First-principles data

[optPBE-vdW] orthorhombic Th2Al2C3 (0 1 0) surface in Pnnm, 17.3 Å thick layer (remark: doubtful: it includes the strain energy of another functional's geometry): surface energy = 2.2 J/m²
[r2SCAN] hexagonal K2Mo3As3 in P-6m2, neutral native Mo interstitial, cell size N_atoms = 32: density of states within about 0.4 eV of the Fermi level = 0.428 states/eV per atom
[PBEsol] orthorhombic Sc2InN (0 0 1) surface in Cmcm, 4.5 Å thick layer: theoretical band gap = 0.0 eV
[HSE06] YbCeSe3 in Cmcm, (100) surface, 4.0 Å film: ionization energy = 5.5 eV
[PBEsol] Mo2Si in I4/mcm, neutral Mo vacancy, 24-atom cell: density of states within about 0.4 eV of the Fermi level = 0.715 states/eV per atom
[r2SCAN-L] tetragonal zircon BiVO4 in I41/amd, substitutional Ag on the Bi site, 1 of 8 replaced (remark: doubtful: it includes the strain energy of another functional's geometry): substitution energy = 5.5 eV
[PBEsol] orthorhombic Pd2PtSn2 in Cmc21: lowest optical phonon at the zone centre (negative if imaginary) = 54.87 cm⁻¹
[HSE06] tetragonal Si2C (1 1 0) surface in I41/amd, 4.6 Å thick layer: ionization energy = 5.6 eV
[PET-OMat-S (machine-learned potential)] Al3GaPAs2Sb in P1: volume = 24 Å³ per atom
[r2SCAN] CaCoAsO4F in C2/c, neutral Ca-on-Co antisite, 32-atom cell: mean outward shift of the defect site's first shell of neighbours = 0.157 Å, largest shift of a host atom = 0.275 Å
[HSE06+D3(BJ)] α-Bi2Se3, substitutional Ca on the Bi site, 1 of 14 replaced: theoretical widest gap near the Fermi level = 1.000 eV, theoretical gap between filled and empty levels = 0.000 eV; vs measured: undoped Bi2Se3 (rhombohedral alpha, R-3m): band gap 0.35 eV
[PBEsol] tetragonal PtCu (0 0 1) surface in I41/amd, 15.2 Å thick layer: theoretical band gap = 0.0 eV
[mBEEF] rhombohedral RbTmO2 (11-20) surface in R-3m, 3.4 Å thick layer (remark: doubtful: it includes the strain energy of another functional's geometry): surface energy = 0.7 J/m²
[r2SCAN] Mg3Pt7, thin (100)-oriented layer, ~14 Å thick ({110} of the parent cubic lattice), outermost Mg replaced by In: work function = 4.5 eV
[PBEsol] La2Cu2P3 in P-1, S substituting for P (8-fold site), 1 in 12: density of states within about 0.4 eV of the Fermi level = 0.296 states/eV per atom
[r2SCAN] rhombohedral RuCu3O6 in R-3, substitutional Ir on the Ru site (site 1 of 2), 1 of 4 replaced (remark: doubtful: the cells may be in different spin or electronic states, so their differences needn't come from the stated change): spin polarisation near the Fermi level = 43.99 %, net spin moment of the cell = 5.001 μB, largest spin moment on one atom = 1.264 μB
[r2SCAN] orthorhombic In2AlAs3 (1 1 0) surface in Cmc21, 8.2 Å thick layer: surface energy = 0.6 J/m²
[PET-OMAD-S (machine-learned potential)] tetragonal YScAuAg in P4mm: bulk modulus = 85 GPa
[PBEsol] rhombohedral Zr3NbC2N2 in R-3m: lowest optical phonon at the zone centre (negative if imaginary) = 132.4 cm⁻¹
[SevenNet-0 (machine-learned potential)] monoclinic NbW3CoNi3Ge4 in Pm: volume = 14 Å³ per atom
[r2SCAN] rhombohedral Ca4S3 (11-20) surface in R-3m, 9.9 Å thick layer: density of states within about 0.2 eV of the Fermi level = 0.314 states/eV per atom
[HSE12s] SmMoO4 in I41/amd: largest spin moment on one atom = 4.939 μB
[HSE06] tetragonal LaRhSn3 in I4mm, neutral interstitial B atom, 25-atom supercell, referenced to the pure elements (remark: doubtful: it includes the strain energy of another functional's geometry): formation energy = 2.3 eV
[LDA] tetragonal Pb5SSe2Te2 (1 1 0) surface in I4mm, 8.8 Å thick layer (remark: doubtful: it includes the strain energy of another functional's geometry): surface energy = 0.4 J/m²